Simulation summary

## Cs6OCl4 (R-3c), +0.8% uniaxial strain along [11-20]
PBEsol results
strain energy per atom: 0.123 meV/atom
uniaxial normal stress (compression negative): 0.133 GPa

## La3YO6 (P3m1), +1% biaxial strain in the (0001) plane
PBE results
remark: doubtful
hole effective mass mh* harmonically averaged over directions: 3.215 m₀

## ε-FeSi, -2% biaxial strain in the (111) plane
GW (G₀W₀@PBE) results
calculated E_gap: 0.25 eV
experiment: unstrained FeSi (P213): band gap 0.06 eV (electrical transport)

## HfTaSi (Pnma)
PBEsol results
crystallographic density Dx: 12.47 g/cc
mean nearest-neighbor separation: 2.628 angstrom
unit-cell parameter a: 6.909 angstrom
lattice parameter b: 3.573 angstrom
c lattice constant: 8.363 angstrom
average distance from the Ta site to its 6 nearest neighbors: 2.668 angstrom